When Ag2BeBr4 in I-42m is calculated with PBEsol (remark: without LO-TO splitting), the top optical phonon is 483 cm⁻¹. When RbNaMgO2 in C2/c is calculated with LDA, the calculated smallest direct gap is 2.637 eV. We ran r2SCAN on Ga4InP5 in I-4m2 (fixed InGa4As5 cell) (remark: without LO-TO splitting) and found that its top optical phonon is 338 cm⁻¹. When BeCdSn2As4 in I-4 is calculated with PET-OMAD-S (machine-learned potential), the shear modulus (Hill average) is 27.81 GPa, the Young's modulus (Hill average) is 71.93 GPa, the elastic constant C11 is 81.45 GPa, the elastic constant C12 is 46.11 GPa, the elastic constant C13 is 45.36 GPa and the elastic constant C33 is 85.16 GPa. We ran rSCAN on Cl3Li7O2 in I4/mmm and found that its volume is 12.4 Å³ per atom. We ran PBEsol on IrO3 in P6322 and found that its density of states within about 0.2 eV of the Fermi level is 0.634 states/eV per atom. Measurements on Al0.6Ga0.4N (alloy, wurtzite, P63mc) find a band gap of 4.72 eV (film, 295 K, optical transmission). When Al3Ga2N5 in R3m (-3.6% (0001) biaxial strain, out-of-plane dimension fixed) is calculated with HLE17, the calculated band gap is 3.74 eV. Experimentally, LaAlO3 (R-3c) has a refractive index of 2 (at 1240 nm, spectroscopic ellipsometry). We ran HSE06+BSE on rhombohedral LaAlO3 in R-3c and found that its refractive index at 589 nm with excitons is 2.150. We ran LDA on F6KTa in R-3 and found that its mean electronic relative permittivity is 1.739, its long-wavelength refractive index (mean over directions) is 1.319 and its birefringence (extraordinary less ordinary index) is 0.000. When GeIn2SnSr3 in Imm2 is calculated with r2SCAN (remark: without LO-TO splitting), the top optical phonon is 195 cm⁻¹. When CrLi8 in I4/mmm (on the lattice of CrAu8) is calculated with HSE06, the calculated band gap is 0.00 eV. We ran optB88-vdW on AsGaInN in Pmn21 (-2% isotropic strain within the (001) plane) and found that its volume is 19.0 Å³ per atom. In experiments on unstrained GeNi3 (ordered Cu3Au type, Pm-3m), a = 3.57 Å. We ran r2SCAN on L12 GeNi3 in Pm-3m (-4.5% isotropic strain within the (111) plane) and found that its lattice constant a is 3.470 Å, its density is 9.931 g/cm³, its mean distance to the nearest neighbour is 2.386 Å, its shortest distance from Ni to its first shell of neighbours is 2.386 Å, its longest distance from Ni to its first shell of neighbours is 2.519 Å and its strain normal to the (111) plane is 3.434 %. We ran PBEsol on AgPS in Pnma (+1.2% biaxial strain in the (001) plane) and found that its volume is 20.3 Å³ per atom. As measured, Xe (solid) at ambient pressure has a band gap of 9.28 eV (Wannier exciton series limit, exciton absorption spectra). When Xe in P63/mmc (pressurized to 1.5 GPa) is calculated with LDA, the calculated band gap is 6.01 eV. When HfSe2SnTe2 in C2/m is calculated with PET-MAD-S 1.6 (machine-learned potential) (remark: doubtful: it relaxed to a cell whose proportions differ from the given one's by over 8%), the volume is 30.7 Å³ per atom. We ran PET-OMAD-S (machine-learned potential) on Ca4ClPTe2 in I4/mmm (remark: without LO-TO splitting) and found that its top optical phonon is 296 cm⁻¹. When Pd3Se4V in P-43m (fixed VNi3Se4 cell) is calculated with r2SCAN (remark: without LO-TO splitting), the top optical phonon is 287 cm⁻¹. We ran PBEsol on L10 MnPd in P4/mmm (+2% uniaxial strain along [001]) and found that its calculated band gap is 0.00 eV. We ran AM05 on BeCd6S7 in R3m and found that its hole mass (harmonic mean over directions) is 0.407 m_e. When BeZn2S2Se in I-4m2 is calculated with PBEsol, the elastic Debye temperature is 376.7 K. When Al2S2IBr in P1 is calculated with AFQMC, the cohesive energy is 3.843 eV/atom. When AgBaSr in I4mm is calculated with PBEsol, the energy of formation is -0.16 eV per atom. When τ-AlMn in P4/mmm (-2.4% (110) biaxial strain, out-of-plane dimension fixed) is calculated with HSE06, the calculated band gap is 0.00 eV.